[ωB97X] Rb2Ag2SeTe (space group P-6m2), -2% biaxial strain in the (10-10) plane: volume = 32 Å^3/atom
[r2SCAN+D4] BiIn4N3 (space group P-43m, cubic): volume = 20 Å^3/atom
[DFT-PBEsol] grumiplucite (Bi2HgS4): volume = 25 Å^3/atom [expt.: volume 25.32 Å³/atom (diffraction)]
[DFT-PBEsol] Ca2AuMg (space group P4/mmm): volume = 25 Å^3/atom
[DFT (LDA)] ZnMg3O4 (space group Pmmm, orthorhombic), under uniaxial strain of -3% in the [010] direction: volume = 9 Å^3/atom
[DFT-PBEsol] AlCr2B (space group P63/mmc, hexagonal), under uniaxial strain of +1.6% in the [11-20] direction: volume = 11 Å^3/atom
[DFT-r2SCAN] ZrScN (space group P-6m2, hexagonal), under biaxial strain of +1.5% in the (11-20) plane: volume = 16 Å^3/atom
[DFT-r2SCAN] Ga3AlFe2 (space group C2, monoclinic): volume = 13 Å^3/atom